First-principles data

DFT-HSE06 gives Ta2Nb2CN in P3m1 a volume of 14 Å³ per atom.
DFT (LDA) gives CaCdO$_{2}$ in R$\bar{3}$m, No. 166 a computed band gap of 1.8 eV. As measured, Cd0.5Ca0.5O (alloy, Fm-3m) has an optical gap of 2.83 eV.
rVV10 gives Ti5S2Se6Te2 in P3m1 (+1% biaxial strain in the (0001) plane) a lowest optical phonon at the zone centre (negative if imaginary) of 15.44 cm⁻¹.
DFT-PBEsol predicts that Ga7NP3As3 in R3m (remark: without LO-TO splitting) has a highest zone-center phonon of 574 cm⁻¹.